r2SCAN+rVV10 predicts that AgRuF7 (P21/c) has a volume of 14 Å³ per atom. Measurements on it find a volume of 14.41 Å³/atom (diffraction).

r2SCAN+rVV10 predicts that hexagonal Na3Sb (P63/mmc) has a volume of 29 Å³ per atom. Measurements on it find a volume of 29.48 Å³/atom (diffraction).

r2SCAN gives Li3YPt2 (C2/m) a volume of 17 Å³ per atom.

r2SCAN+rVV10 predicts that Sb3Te2 (R-3m) has a volume of 31 Å³ per atom.

PBEsol predicts that ordered Hf0.75Zr0.25C (Pm-3m) has a volume of 12 Å³ per atom.

r2SCAN+rVV10 gives Ba9In4 (I4/m) a volume of 45 Å³ per atom.

r2SCAN predicts that Ti4Nb3Al9 (P4/mmm) has a volume of 16 Å³ per atom.

r2SCAN predicts that ZrPd (Cmcm) has a volume of 19 Å³ per atom.

r2SCAN+rVV10 gives Dy3Sb2Se (Immm) a volume of 27 Å³ per atom.

B3LYP predicts that Y8V7O28(PO4) (I-4) has a volume of 12 Å³ per atom.

r2SCAN+rVV10 predicts that Bi2Cd3Al2Te3 (R3m) has a volume of 33 Å³ per atom.

r2SCAN predicts that CaGaN (P4/nmm) has a volume of 16 Å³ per atom. Experiment gives CaGaN (P4/nmm) a volume of 16.05 Å³/atom (diffraction).

r2SCAN+rVV10 predicts that Pb31OsSe32 (Fmm2) has a volume of 29 Å³ per atom.

HSE06 gives BaSrPrNbO6 (P-1) a volume of 15 Å³ per atom.

r2SCAN+rVV10 gives MoGa15Ge4Sb8Te4 (P1) a volume of 27 Å³ per atom.

r2SCAN+rVV10 predicts that AsTeSe (C2/m) has a volume of 28 Å³ per atom.

r2SCAN gives Ba3Hg8Sn3 (Immm) a volume of 29 Å³ per atom.

r2SCAN predicts that FeNi (I41/amd) has a volume of 11 Å³ per atom. Experiment gives FeNi (P4/mmm) a volume of 11.49 Å³/atom (diffraction).

r2SCAN predicts that Ru16Si15Sb (Fm-3m) has a volume of 13 Å³ per atom.

HSE06 gives Cu3VTe3Se (R3m) a volume of 26 Å³ per atom.

r2SCAN+rVV10 predicts that Nb5GaSn2 (I4/mcm) has a volume of 18 Å³ per atom. Measurements on Nb5GaSn2 (I4/mcm) find a volume of 18.13 Å³/atom (diffraction).

r2SCAN+rVV10 predicts that CsTl4Bi2 (Cmmm) has a volume of 36 Å³ per atom.

HSEsol gives Sr2ZnP2 (Cmc21) (treated as non-magnetic) a volume of 25 Å³ per atom.

HSE06 predicts that Cd2SnGeN4 (Pmn21) has a volume of 14 Å³ per atom.